Calculated properties

cubic Mg2Sn by PBE0 → elastic constant C33 87.3 GPa, elastic constant C44 38.1 GPa, elastic constant C66 38.1 GPa [expt.: C44 = 36.6 GPa]
Tl3AsSe3 (R3m) by vdW-DF2 → elastic constant C33 19.4 GPa, elastic constant C44 3.9 GPa, elastic constant C66 3.6 GPa [expt.: C33 = 37.2 GPa (acoustic velocity), C44 = 8.15 GPa (acoustic velocity)]
B1 RbCl by revPBE → elastic constant C33 22.9 GPa, elastic constant C44 5.3 GPa, elastic constant C66 5.3 GPa [expt.: C44 = 4.66 GPa (single crystal, 304 K)]
monoclinic MnSiO3 (P2_1/c) by MS2 → elastic constant C33 257 GPa, elastic constant C44 56.5 GPa, elastic constant C66 44.9 GPa
eta-TiNi3 (P6_3/mmc) by r2SCAN → elastic constant C33 398 GPa, elastic constant C44 92.9 GPa, elastic constant C66 112 GPa
wurtzite InN (P6_3mc) by r2SCAN → elastic constant C33 227 GPa, elastic constant C44 50.8 GPa, elastic constant C66 56.8 GPa [expt.: InN (P63mc): C33 = 265 GPa (film, grazing-incidence inelastic x-ray scattering), C44 = 55 GPa (film, grazing-incidence inelastic x-ray scattering), C66 = 58 GPa (film, grazing-incidence inelastic x-ray scattering)]
cubic perovskite KMnF3 (Pm-3m) by HSE06 → elastic constant C33 119 GPa, elastic constant C44 25.5 GPa, elastic constant C66 25.5 GPa [expt.: C44 = 25.6 GPa (perovskite, single crystal, 298 K, Brillouin light scattering)]
ceria (CeO2) (Fm-3m) by revPBE → elastic constant C33 319 GPa, elastic constant C44 42.5 GPa, elastic constant C66 42.5 GPa [expt.: C44 = 60 GPa (Brillouin scattering)]
2H-MoSe2 by revTPSS → elastic constant C33 15.7 GPa, elastic constant C44 11.2 GPa, elastic constant C66 70.9 GPa [expt.: C33 = 54.9 GPa (femtosecond pump-probe), C44 = 18.8 GPa (single crystal, micro-Brillouin light scattering), C66 = 71 GPa (single crystal, micro-Brillouin light scattering)]
Ti2InC MAX phase by PBEsol → elastic constant C33 263 GPa, elastic constant C44 93.3 GPa, elastic constant C66 116 GPa
mullite-type Bi2Ga4O9 by r2SCANh → elastic constant C33 230 GPa, elastic constant C44 70.9 GPa, elastic constant C66 80.3 GPa
rock-salt HfC (Fm-3m) by PBE0 → elastic constant C33 536 GPa, elastic constant C44 198 GPa, elastic constant C66 198 GPa [expt.: C44 = 180 GPa]